First-principles data

Compound	Space group	Case	Method	Atomic volume [Å³/atom]	experiment
AlTa3C2 MAX phase	-	ε_biax = -2% in the (0001) plane	DFT (PBE)	13.0	unstrained AlTa3C2 (P63/mmc): volume 13.32 Å³/atom (293 K, diffraction)
lanthanum lutetium aluminum oxide LaLuAl2O6	#155	ε_biax = +3% in the (0001) plane	PET-OMAD-S (machine-learned potential)	11.1	-
zinc bismuth sulfide Zn4Bi2S	#123	-	MACE-MPA-0 (machine-learned potential)	25.5	-
MgSiO3	C2/m	+3% biaxial strain in the (100) plane	DFT-LDA	10.0	unstrained MgSiO3 (Pbca): volume 10.42 Å³/atom (diffraction)
Ni2GeSi	Pmm2	+1.5% uniaxial strain along [100]	MACE-MPA-0 (machine-learned potential)	12.4	-
intermetallic MnFe2Co	#65	ε_biax = +1.5% in the (100) plane	DFT (PBEsol)	11.0	-
Zn4S2SeTe	#156	+1.5% uniaxial strain parallel to [0001]	Stillinger-Weber (force field)	23.1	-
lead hafnium titanium oxide Pb2HfTiO6	#225	ε_biax = +2% in the (001) plane	r2SCAN meta-GGA	13.4	-
cubic PbCsBr3	#221	-	r2SCAN meta-GGA	42.0	volume 40.45 Å³/atom (diffraction)
vanadium hydride V2H	#21	ε_biax = -2.4% in the (100) plane	PET-MAD-S 1.6 (machine-learned potential)	9.5	-
monoclinic MnSb2S4	#12	ε_biax = -1.5% in the (001) plane	rev-vdW-DF2	22.4	unstrained MnSb2S4 (Pnma): volume 22.45 Å³/atom (diffraction)
intermetallic Ru2IrNiAl4	#166	-	PET-OMat-S (machine-learned potential)	13.2	-
intermetallic CoPd	#156	+1.2% uniaxial strain parallel to [0001]	DFT (PBE)	13.5	-
cubic SrTiO3	Pm-3m	-	PW91	12.2	volume 11.85 Å³/atom (diffraction)
MoFePSb	#6	-	PET-OMat-S (machine-learned potential)	15.8	-
antifluorite Li2S	#225	ε_biax = -2% in the (001) plane	WC	15.1	unstrained Li2S (Fm-3m): volume 15.62 Å³/atom (diffraction)